Simulation summary

We ran SevenNet-l3i5 (machine-learned potential) on a sheet of GeSb$_{2}$Se$_{2}$Te$_{2}$ (R3m) (1L) (remark: doubtful: it includes the strain energy of another functional's geometry) and found that its formation energy is -0.15 eV atom⁻¹.

When VO2 (P21/c) is measured, the work function is 4.81 eV. We ran DFT-PBE on the (001) surface of rutile VO2 (P42/mnm) (7.1 Å film) and found that its vacuum work function is 4.88 eV.

When the (100) FeCoB$_{2}$ surface (Pmn2$_{1}$) (9.0 Å slab) is calculated with DFT-r2SCAN (remark: doubtful), the electronic DOS in a window of about ±0.2 eV centered on the Fermi energy is 0.490 states/eV per atom, the electron spin polarization in an energy window around E$_{F}$ is -18.13 % and the largest local magnetic moment (spin contribution) is 2.332 μ_B.

When a neutral zirconium-site vacancy (VZr) (site 2 of 2) in ordered Hf$_{0.25}$Zr$_{0.75}$O$_{2}$ (Amm2) (relative to the pure elements, supercell of 24 atoms) is calculated with DFT-PBEsol, the formation enthalpy is 16.88 eV.

In the lab, Nb5Ge3 (I4/mcm) shows a = 10.14, c = 5.15 Å (W5Si3 type, phase composition given as NbGe0.54). When tetragonal Nb$_{5}$Ge$_{3}$ is calculated with DFT-PBE, the unit-cell parameter a is 6.702 Å and the lattice parameter c is 12.06 Å.

When PtCo$_{3}$ (Cmmm) is calculated with optB86b-vdW, the electronic DOS in a window of about ±0.4 eV centered on the Fermi energy is 1.187 states/eV per atom, the electron spin polarization in an energy window around E$_{F}$ is -58.75 % and the largest local magnetic moment (spin contribution) is 1.773 μ_B.

When O substituting for F in CrF2 (P21/c) (under -1.2% of biaxial strain in the (100) plane, 6.25% O) is calculated with PBE0, the calculated largest spacing between adjacent energy levels near the Fermi level is 2.392 eV, the calculated HOMO-LUMO energy gap ΔE$_{HL}$ is 2.392 eV, the M$_{tot}$ per cell is 31 μ_B and the largest local magnetic moment (spin contribution) is 3.111 μ_B.

In experiments on Sr2CuO3 (Immm), a = 12.709, b = 3.914, c = 3.499 Å (orthorhombic, linear Cu-O chains, powder X-ray diffraction, on the paper's own axes). We ran DFT-PBE on distrontium cuprate (Immm) and found that its unit-cell parameter a is 3.552 Å, its unit-cell parameter b is 3.976 Å, its lattice parameter c is 12.71 Å, its mass per unit volume is 5.307 g/cm^3, its mean nearest-neighbor separation is 2.156 Å and its shortest nearest-neighbor distance is 1.967 Å.